{"formula": "MgSc₂Co₂", "sg": "Immm, no. 71", "case": "P = 1.5 GPa", "xc": "HSE06", "V/N [Å3/atom]": 16.3}
{"formula": "InAl₂NAs₂", "sg": "P3m1, no. 156", "case": "under biaxial strain of -0.5% in the (0001) plane", "xc": "PET-OMat-S (machine-learned potential)", "V/N [Å3/atom]": 20.6}
{"formula": "Cd₃BAsO₃", "sg": "P6₃/mmc, no. 194", "xc": "SevenNet-l3i5 (machine-learned potential)", "V/N [Å3/atom]": 15.7}
{"formula": "In6Bi3Pt", "sg": "Cm", "xc": "PBEsol", "V/N [Å3/atom]": 28.0}
{"formula": "Fe₂PtPd", "sg": "P4/mmm, no. 123", "xc": "HISS", "remark": "doubtful: it relaxed to a cell whose proportions differ from the given one's by over 8%", "V/N [Å3/atom]": 14.7}
{"formula": "GeS2", "sg": "P41212", "xc": "r²SCAN+rVV10", "V/N [Å3/atom]": 23.1, "measured": "GeS2 (I-42d): volume 22.88 Å³/atom (diffraction)"}
{"formula": "SiO₂", "sg": "I4̄2d, no. 122", "xc": "PBEsol", "V/N [Å3/atom]": 15.2, "measured": "SiO2 (P3121): volume 12.58 Å³/atom (diffraction)"}
{"formula": "LiIBr2", "sg": "P63/mmc", "case": "-1% uniaxial strain along [1-100]", "xc": "r2SCAN", "V/N [Å3/atom]": 31.3}
{"formula": "ordered Mg₀.₇₅Zn₀.₂₅Se", "sg": "Amm2, no. 38", "case": "under biaxial strain of -2% in the (010) plane", "xc": "PBEsol", "V/N [Å3/atom]": 25.9}
{"formula": "TaFeNi₂", "sg": "I4/mmm, no. 139", "xc": "PBEsol", "V/N [Å3/atom]": 12.0}
{"formula": "InB₃N₄", "sg": "Cm, no. 8", "xc": "HISS", "V/N [Å3/atom]": 8.5}
{"formula": "Ba2Sr2P2O", "sg": "I4/mmm", "case": "-1% biaxial strain in the (001) plane", "xc": "SevenNet-0+D3(BJ) (machine-learned potential)", "V/N [Å3/atom]": 27.4}
{"formula": "MgCd2S2Se", "sg": "I-4m2", "xc": "PBEsol", "V/N [Å3/atom]": 25.1}
{"formula": "Nb₇Au", "sg": "P4/mmm, no. 123", "case": "P = 16 GPa", "xc": "PBEsol", "V/N [Å3/atom]": 16.2}
{"formula": "ZrPdLi", "sg": "Fmm2", "xc": "HSE06", "V/N [Å3/atom]": 17.1}
{"formula": "Al₃P₂As", "sg": "I4̄m2, no. 119", "xc": "SCAN", "V/N [Å3/atom]": 21.2}